DFT results

Experiment gives AgBr (Fm-3m) a volume of 24.07 Å³/atom (diffraction).
Task: estimate the vdW-DF-cx result for AgBr (F-43m).
Answer: volume per atom 30.1 Å3/atom

Q: What does MACE-MPA-0 (machine-learned potential) give for ThCr2Si2-type LaCo<sub>2</sub>P<sub>2</sub> (I4/mmm)?
A: The volume per atom is 16.0 Å3/atom.

Q: What does DFT (PBE) give for Li<sub>4</sub>Ta<sub>3</sub>NbO<sub>12</sub> (R3)?
A: The volume per atom is 10.8 Å3/atom.

In the lab, InAs (F-43m) shows a volume of 27.79 Å³/atom (diffraction).
Task: estimate the DFT (PBEsol) result for zinc blende indium arsenide.
Answer: volume per atom 28.1 Å3/atom

Q: What does SevenNet-0 (machine-learned potential) give for SnSi<sub>2</sub>O<sub>6</sub> (C2)?
A: The volume per atom is 15.0 Å3/atom.

In experiments on PbS (Fm-3m), the volume is 26.15 Å³/atom (diffraction).
Task: estimate the CHGNet 0.3.0 (machine-learned potential) result for rock salt lead sulfide.
Answer: volume per atom 27.2 Å3/atom

Q: What does DFT (PBE) give for InAlS<sub>3</sub> (R3c)?
A: The volume per atom is 19.9 Å3/atom.

Q: What does PET-MAD-S 1.6 (machine-learned potential) give for Cd<sub>3</sub>ZnSe<sub>2</sub>Te<sub>2</sub> (Cmm2)?
A: The volume per atom is 30.2 Å3/atom.